| formula | space group | system | observed | functional | remark | result |
|---|---|---|---|---|---|---|
| OsRuFe<sub>2</sub>P<sub>4</sub> | Pm | - | - | PBEsol | - | magnetic moment 0.02 μB/atom |
| C14 TiCr2 | P63/mmc | - | volume = 14.05 Å³/atom (diffraction) | PBEsol | - | volume 13.0 Å³/atom |
| ScZr12Al3 | P4/mmm | neutral Zr vacancy (site 4 of 5), 32-atom cell | - | HSE06 | - | density of states within about 0.4 eV of the Fermi level 0.802 states/eV per atom |
| orthorhombic cesium lead tribromide | - | - | - | mBEEF | doubtful: it includes the strain energy of another functional's geometry | formation energy -1.55 eV/atom |
| NbSeO<sub>5</sub> | P1 | - | - | HSE06 | - | theoretical widest gap near the Fermi level 4.195 eV; theoretical gap between filled and empty levels 4.195 eV |
| NdCoSb<sub>2</sub> | P4/nmm | - | - | HSE06 | - | theoretical band gap 0.00 eV |
| RbMnO<sub>6</sub>I | P312 | H<sub>i</sub> (q = 0) center, supercell of 27 atoms | - | r²SCAN | - | net spin moment of the cell 7.999 μB; largest spin moment on one atom 2.692 μB |
| tritin tetroxide | P2<sub>1</sub>/c | Ga<sub>Sn</sub> center (3-fold site), 1 out of 12 | Sn3O4 (P21/c): band gap = 2.46 eV (powder, nanostructure, UV-vis diffuse reflectance) | r2SCAN+rVV10 | - | theoretical widest gap near the Fermi level 0.729 eV; theoretical gap between filled and empty levels 0.729 eV |
| BaAuSb | P6<sub>3</sub>/mmc | Au<sub>Sb</sub> (q = 0) center, 24-atom host supercell, chemical potentials taken from the elemental phases | - | LAK | doubtful: it includes the strain energy of another functional's geometry | formation energy 0.67 eV |
| Sr<sub>2</sub>MgPd<sub>3</sub>Ge<sub>4</sub> | C222 | - | - | r²SCAN | - | lattice constant a 6.206 Å; lattice constant b 6.211 Å; lattice constant c 10.61 Å |
| Ti3CuZn2 | P4/mmm | (110) surface, 3.9 Å film | - | PBEsol | - | density of states within about 0.2 eV of the Fermi level 1.980 states/eV per atom |
| SrAl | R-3m | - | SrAl (phase not stated): density = 2.782 g/cm³ (X-ray density) | r²SCAN | - | lattice constant a 4.505 Å; lattice constant c 25.39 Å; density 2.559 g/cm³; mean distance to the nearest neighbour 3.026 Å; shortest distance between two atoms 2.601 Å |
| tantalum diselenide | Cmce | isolated sheet, thickness of 3 layers | bulk TaSe2 (phase not stated): band gap = 0 eV (a metal, no gap) | HSEsol+SOC | - | theoretical band gap 0.00 eV |
| CsRbCd8P4Bi2 | C2/m | - | - | PBEsol | - | density 6.193 g/cm³; mean distance to the nearest neighbour 2.742 Å; lattice constant a 26.04 Å; lattice constant b 4.453 Å; lattice constant c 7.712 Å; β of the conventional cell 95.58 ° |
| Sc<sub>2</sub>AlB<sub>3</sub>N<sub>6</sub> | P31m | - | - | HSEsol | doubtful: it includes the strain energy of another functional's geometry | energy of mixing from AlBN2 and ScBN2 in the P3m1 structure 15.64 meV/atom |
| CaAl2Te4 | P4/nbm | - | - | PET-OMat-S (machine-learned potential) | - | elastic constant C44 15.91 GPa; Poisson's ratio (Hill average) 0.294; longitudinal speed of sound in a polycrystal 3.035 km/s; transverse speed of sound in a polycrystal 1.640 km/s; elastic Debye temperature 171.1 K |